At the r²SCAN level, an ultrathin sheet of GeSb2STe3 (R3m) (1 layer) shows a theoretical min. direct gap of 0.601 eV.
According to GGA-PBE, a (110)-oriented Mo2Cr surface (I4/mmm) (4.3 Å film) (remark: doubtful) has an average nearest-neighbor distance of 2.417 angstrom, a slab thickness between the outermost nuclei of 2.013 angstrom and a shortest interatomic distance of 2.417 angstrom.
According to GGA-PBEsol, a (010)-oriented Al3PAsSb surface (Cm) (6.1 Å film) has an IP of 5.31 eV.
At the GGA-PBEsol level, a (010)-oriented Bi2Sb2STe5 surface (Cm) (4.3 Å film) shows an IP of 4.80 eV.
According to GGA-PBEsol, a Ni-on-Co substitution in a sheet of NbCoTe2 (1 in 8) has a cell length a of 6.240 angstrom, a lattice parameter b of 7.662 angstrom, a thickness excluding van der Waals radii of 4.678 angstrom, an average distance from the dopant site to its 9 nearest neighbors of 2.630 angstrom and a relative change in area per atom of 0.297 %.
At the PBE+D3(BJ) level, an ultrathin sheet of PbZnSeTe (R3m) (4 layers) shows a cleavage energy of 0.35 J m-2.
According to GGA-PBEsol, L12 AuPd3 (Pm-3m) has a cell length a of 3.925 angstrom, a D_calc of 14.18 g/cm^3, an average nearest-neighbor distance of 2.775 angstrom and a shortest interatomic distance of 2.775 angstrom.
At the HSE level, LiMgH3 (R3c) shows a theoretical largest Eg near the Fermi energy of 5.152 eV and a theoretical HOMO-LUMO gap of 5.152 eV.
At the PET-OMat-S (machine-learned potential) level, Cd2Zn5STe6 (R3m) shows a K0 of 40 GPa.
At the r²SCAN level, the (001) surface of FeB (Cmcm) (7.4 Å film) (remark: doubtful: it includes the strain energy of another functional's geometry) shows a γ_surf of 3.08 J m-2.
At the PBE0@PBE level, a (100)-oriented Ga3As2P surface (I-4m2) (10.0 Å film) shows an electron affinity (EA) of 3.61 eV.
According to PBEsol+D3(BJ), BiSbSe2Te (R3m) (remark: doubtful: the gap is so narrow that the bands may be inverted) has a hole conductivity effective mass (directional harmonic mean) of 0.067 m0.
According to optB88-vdW, Sb substituting for Nb in NbWS4 (P-6m2) (1 in 4) has an electronic density of states near the Fermi level (within about 0.4 eV) of 0.245 states/eV per atom.
According to GGA-PBEsol, the (110) surface of RuCoNiGe6 (Imm2) (6.6 Å film) has a γ_surf of 0.94 J m-2.
At the GGA-PBE level, Sb substituting for Te (next to 3 Re) in MoRe3S4Te4 (R3m) (1 in 8) shows a cell length a of 7.254 angstrom, a cell length c of 17.59 angstrom, an average distance from the dopant site to its 3 nearest neighbors of 2.775 angstrom and a ΔV_atom/V_atom of 0.508 %.
At the PBE+D3(BJ) level, an ultrathin sheet of 4H-stannic sulfide (1 layer) shows an electron affinity (EA) of 5.20 eV. Measurements on SnS2 (P-3m1) find an electron affinity of 4.2 eV.
At the MACE-MPA-0 (machine-learned potential) level, palladium diselenide (Pa-3) shows an atomic volume of 20.4 Å3/atom. When PdSe2 (Pbca) is measured, the volume is 21.20 Å³/atom (diffraction).
At the GGA-PBE level, a (001) slab of PbBi (about 13 Å thick, with Cd for the outermost Pb) shows a work function of 4.16 eV.
According to PET-OMat-S (machine-learned potential), a K-on-Rb substitution in RbMo3Te3 (P6_3/m) (1 in 4) has an energy of substitution of 0.07 eV.
According to GGA-PBEsol, Zr2PdZn (P4/mmm) (remark: without LO-TO splitting) has a highest-frequency Γ mode without LO–TO splitting of 206 1/cm.
At the rVV10 level, YSc2Al3N6 (P2/m) (remark: doubtful: it includes the strain energy of another functional's geometry) shows a mixing enthalpy with respect to P2/m YSc5N6 and P2/m YAl5N6 of 132 meV atom⁻¹.
At the rev-vdW-DF2 level, a neutral Se vacancy (next to 3 Nb) in NbWSe4 (P-6m2) (24-atom cell) shows an electronic density of states near the Fermi level (within about 0.4 eV) of 0.276 states/eV per atom.
According to PBE+D3(BJ), neutral antisite Br on the S sublattice in demicheleite-(Br) (bismuth thiobromide) (24-atom cell, from the pure elements) has an energy of formation of 0.57 eV.
According to PET-OMAD-S+D3(BJ) (machine-learned potential), neutral antisite Sb on the Bi sublattice in Bi3Sb5 (R3m) (32-atom cell, Bi-rich) has an energy of formation of 0.03 eV.
According to GGA-PBEsol, a neutral O-site vacancy in dicopper oxide (P4_2/nnm) (under +0.8% of biaxial strain in the (001) plane, 24-atom cell, Cu-rich) has an energy of formation of 1.06 eV.
According to r²SCAN, a (11-20) slab of ZrWC2 (about 9 Å thick (on the ordered crystal's own axes), with V for the outermost W) has a theoretical energy gap of 0.00 eV.
At the r²SCAN+D3(BJ) level, a Se-on-As substitution (6-fold site) in diarsenic trisulfide (C2/m) (1 in 12) (remark: doubtful) shows an energy of substitution of 1.70 eV.
At the GGA-PBE level, a (0001)-oriented yttrium(III) oxide surface (R-3c) (15.2 Å film) shows a γ_surf of 1.36 J m-2. Experiment gives Y2O3 (cubic, Ia-3) a mean surface energy of 1.66 J/m² (surface enthalpy).
According to LDA, a neutral O vacancy (6-fold site) in BaPbZr2O6 (Amm2) (30-atom cell, from the pure elements) (remark: doubtful: it includes the strain energy of another functional's geometry) has an energy of formation of 6.81 eV.
According to GGA-PBE, In3Ga2P3As2 (Cm) has a shortest interatomic distance of 2.404 angstrom.
According to GGA-PBE, a (100)-oriented HfTiCu2Ge2 surface (I4mm) (7.4 Å film) has a work function of 4.33 eV.
According to GGA-PBE, ordered Mg0.75Zn0.25O (Pm-3m) has a K0 of 156 GPa.